DFT results

With mBJ, we obtain for Bi2PbO5 (space group Cmc21) a CBM effective mass of 0.72 m_0.

Calculations on ZnInF6 (space group R-3) (uniaxial strain ∥ [0001]: +2.4%) with LDA yield a calculated VBM–CBM gap of 0.00 eV.

With TASK, we obtain for Ag3Te6BrCl2 (space group P1) an average DOS within approximately ±0.4 eV of the Fermi level of 0.202 states/eV per atom.

With HSE06+D3(BJ), we obtain for Ag2N2C2SO (space group Pm) a calculated minimum vertical band gap of 3.569 eV and an orientationally averaged effective hole mass (harmonic average) of 0.763 m_0.

With HSE06, we obtain for Zr4PbSiN2 (space group P2/m) a lowest optical-branch frequency at the BZ center (negative for an imaginary mode) of -51.60 1/cm.

Experimentally, unstrained PbO (phase not stated) has a band gap of 2.8 eV. Calculations on PbO (space group Fm-3m) (cell parameters taken from BaO) with optPBE-vdW (remark: doubtful: the gap is so narrow that the bands may be crossed or inverted) yield a calculated VBM–CBM gap of 0.14 eV.

Calculations on Rh4CuAl5 (space group P4/mmm) (ε_biax = +1.2% in the (001) plane) with PBEsol yield a calculated VBM–CBM gap of 0.00 eV.

With SCAN+rVV10, we obtain for Cs2GeClBr3 (space group Immm) ((001) biaxial strain, ε∥ = -3%, ε⊥ = 0) a CBM effective mass of 0.13 m_0.

With HSE06, we obtain for α-PbO2-type MgH2 (+1.6% axial strain along [010] at fixed cross-section) a CBM effective mass of 0.51 m_0.

Calculations on Mn3AlB4 (space group Pmmm) with MS1 yield a total magnetic moment per atom of 0.27 μ_B/atom.

Calculations on Cd6S5Te (space group C2) with LAK (remark: doubtful: it includes the strain energy of another functional's geometry) yield a formation enthalpy of -0.86 eV atom⁻¹.

With r2SCAN+D3(BJ), we obtain for CH3Cl3Sn (space group Pnma) ([001]–[010] shear strain: +1.2%) a CBM effective mass of 0.74 m_0.

Calculations on Gd2CN2O2 (space group P-3m1) ((0001) biaxial strain, ε∥ = +1.5%, ε⊥ = 0) with DD-RSH-CAM yield a total magnetic moment per atom of 2.00 μ_B/atom.

With r2SCAN, we obtain for CuCNS (space group P63mc) an E_onset (α = 10 μm⁻¹) of 3.290 eV, a reflectance R at λ = 589 nm of 17.43 %, a n(589 nm) of 2.433, a k (589 nm) of 0.000, a n(193 nm) of 1.579 and a k (193 nm) of 0.738.

With PET-OMat-S (machine-learned potential), we obtain for Sc6In2N (space group Fm-3m) (ε_biax = +1.5% in the (111) plane) a strain energy per atom of 4.915 meV atom⁻¹ and an average in-plane normal stress (+ tensile, − compressive) of 2.475 GPa.

Calculations on SOI2 (space group P21/m) (cell parameters taken from SOBr2) with PBEsol+D3 yield a CBM effective mass of 1.29 m_0.

Experiment gives SiO2 (P42/mnm) an optical gap of 8.75 eV (single crystal, 290 K, optical absorption threshold). With evGW0@PBEsol, we obtain for SiO2 (space group C2/m) a calculated minimum vertical band gap of 9.022 eV.

With PBEsol, we obtain for SrAu2GeS4 (space group I222) a CBM effective mass of 0.30 m_0.

With PBE+U, we obtain for BaLuCr2O6 (space group P1) a total magnetic moment per atom of 0.50 μ_B/atom.

Calculations on Cd2Zn5S7 (space group R3m) with MS1 (remark: doubtful: it includes the strain energy of another functional's geometry) yield a formation enthalpy of -0.72 eV atom⁻¹.

With SevenNet-l3i5 (machine-learned potential), we obtain for MgZnO2 (space group I41/amd) a volume of 9.9 Å³/atom.

Calculations on MnCoPd2Ni2 (space group P2/m) (-1.5% uniaxial strain along [010]) with PBEsol yield a maximum first-shell Ni–neighbour separation r_max of 2.885 angstrom and an average strain perpendicular to the loading direction of 0.479 %.

Calculations on Rb2KAg3Sb2 (space group R-3m) (ε_biax = -2% in the (10-10) plane) with PBEsol yield a volume of 31.5 Å³/atom.

With BLYP, we obtain for AgTlO2 (space group R-3m) a formation enthalpy of -0.52 eV atom⁻¹.

Calculations on LaTaO4 (space group P-4m2) with r2SCAN yield a volumetric mass density of 8.471 g cm⁻³, a mean nearest-neighbor separation of 2.159 angstrom, a lattice parameter a of 3.616 angstrom, a c-axis length of 5.756 angstrom and a ⟨d⟩ from the La site to its 4 NNs of 2.290 angstrom.

With PBEsol, we obtain for TiPdNiAl (space group P-6m2) ((10-10) biaxial strain, ε∥ = +2%, ε⊥ = 0) an average DOS within approximately ±0.2 eV of the Fermi level of 0.762 states/eV per atom, a strain energy per atom of 12.36 meV atom⁻¹ and an average in-plane normal stress (+ tensile, − compressive) of 6.816 GPa.

With PBEsol, we obtain for Mo3Co3Ru (space group R3m) (at 8 GPa) a total magnetic moment per atom of 0.29 μ_B/atom.

Calculations on GdPt3Ge (space group P4mm) with HSE06 yield a volume of 18.7 Å³/atom.

Calculations on Hg3STe2 (space group P1) with HSE06 yield a calculated VBM–CBM gap of 1.03 eV.

With r2SCAN, we obtain for AgNiIn2 (space group P3m1) (16 GPa) a calculated VBM–CBM gap of 0.00 eV.

With PBEsol, we obtain for Be2HgZn2Se5 (space group R3m) a volume of 21.4 Å³/atom.

With HSE06, we obtain for PbMnWO6 (space group P312) a calculated VBM–CBM gap of 1.93 eV.